compound, symmetry, system, method, result, lab value
InIrO₄, P2/c, -, r²SCAN, formation energy -1.17 eV/atom, -
LaYSc₂Te₆, P2₁/c, -, r2SCAN+rVV10, formation energy -1.59 eV/atom, -
Hf₄ZrC₄, Cm, -, r²SCAN, volume 14.0 Å³/atom, -
K3BiO4, P-1, -, r2SCAN+rVV10, volume 18.5 Å³/atom, volume = 18.71 Å³/atom (diffraction)
Ba3In2, C2/c, -, r2SCAN+rVV10, volume 41.0 Å³/atom, -
rocksalt zirconium monoxide, Fm-3m, no spin, r²SCAN, density 7.44 g/cm³; cohesive energy 6.71 eV/atom; states at Fermi level 0.447 per eV per atom, -
DyAl3, Pm-3m, (221) surface, r²SCAN, work function 3.86 eV, -
Ti₅GaSb₂, I4/mcm, -, RPBE, adsorption energy of O by RPBE -3.11 eV, -